Simulation summary

rVV10 run on C3H9In (space group P42/n), 3 GPa finished: cell volume per atom = 8.4 Å3/atom [experiment: C3H9In (P42/n) at ambient pressure: volume 10.27 Å³/atom (100 K, diffraction)]
DFT-r2SCAN run on tetragonal Zn2TiO4, biaxial ε∥ = +1.5%, (001) plane finished: cell volume per atom = 10.9 Å3/atom [experiment: unstrained Zn2TiO4 (P4322): volume 10.81 Å³/atom (diffraction)]
DFT-HSE06 run on Ti6IrGa2 (space group P-62m) finished: cell volume per atom = 16.3 Å3/atom
DFT-r2SCAN run on Al3AuO6 (aluminum gold oxide) (space group P-1), 2 GPa finished: cell volume per atom = 9.9 Å3/atom
SevenNet-0 (machine-learned potential) run on Pb7S3SeTe3 (space group R3m) finished: cell volume per atom = 30.9 Å3/atom
DFT (LDA) run on Ni-Cu-Al compound NiCuAl (space group Imma), 6 GPa finished: cell volume per atom = 11.5 Å3/atom
DFT-r2SCAN run on Co-Pd-Ni compound CoPdNi (space group Imm2), biaxial ε∥ = +1.6%, (001) plane finished: cell volume per atom = 12.5 Å3/atom
DFT-PBEsol run on InAl4BP6 (space group Cm) finished: cell volume per atom = 19.6 Å3/atom
DFT-PBEsol run on Hf-Mn-Pt compound HfMnPt2 (space group P4/mmm) finished: cell volume per atom = 15.3 Å3/atom
SCAN+rVV10 run on wurtzite ZnO (space group P63mc), biaxial ε∥ = +2.4%, (10-10) plane finished: cell volume per atom = 12.0 Å3/atom [experiment: unstrained ZnO (P63mc): volume 11.80 Å³/atom (diffraction)]
DFT-r2SCAN run on Ca-Hf-Zr-Ir compound Ca2HfZr3Ir4 (space group C222) finished: cell volume per atom = 22.3 Å3/atom
rVV10 run on Cr-Pt-Sn compound CrPt6Sn (space group P4/mmm) finished: cell volume per atom = 16.5 Å3/atom
DFT-PBEsol run on Cd7ZnSeTe7 (space group R3m), biaxial ε∥ = +1%, (0001) plane finished: cell volume per atom = 33.1 Å3/atom
DFT-HSE06 run on CsScTe2 (cesium scandium telluride) (space group P63/mmc) finished: cell volume per atom = 36.0 Å3/atom
rigid-ion Morse (force field) run on γ-Mg2GeO4, 10 GPa finished: cell volume per atom = 9.8 Å3/atom [experiment: Mg2GeO4 (Fd-3m) at ambient pressure: volume 10.01 Å³/atom (diffraction)]
DFT-r2SCAN run on Cu-Ag-Al compound Cu4AgAl5 (space group P4/mmm) finished: cell volume per atom = 13.7 Å3/atom
rVV10 run on RhC6N6H3 (space group P-31m), +2.4% biaxial strain in the (0001) plane (remark: doubtful: it relaxed to a cell whose proportions differ from the given one's by over 8%) finished: cell volume per atom = 14.0 Å3/atom
r2SCAN+D3(BJ) run on GaAlSb2 (gallium aluminum antimonide) (space group P63mc) finished: cell volume per atom = 27.6 Å3/atom
PET-OMat-S (machine-learned potential) run on TaCo2Al (space group Fm-3m) finished: cell volume per atom = 13.1 Å3/atom
DFT-r2SCAN run on Pd-Al compound Pd2Al (space group C2/m) finished: cell volume per atom = 14.4 Å3/atom
HSE06+D3(BJ) run on C12Cl8N4O2 (space group C2/m) finished: cell volume per atom = 16.1 Å3/atom
MACE-MPA-0 (machine-learned potential) run on Ti2NbAl (space group P4/mmm) finished: cell volume per atom = 17.2 Å3/atom
DFT-PBEsol run on CuFeBr2I2 (space group P1), biaxial ε∥ = +2%, (010) plane finished: cell volume per atom = 32.1 Å3/atom
DFT (LDA) run on FeSe (iron selenide) (space group P63/mmc) (remark: doubtful: it relaxed to a cell whose proportions differ from the given one's by over 8%) finished: cell volume per atom = 13.5 Å3/atom [experiment: volume 17.02 Å³/atom (diffraction)]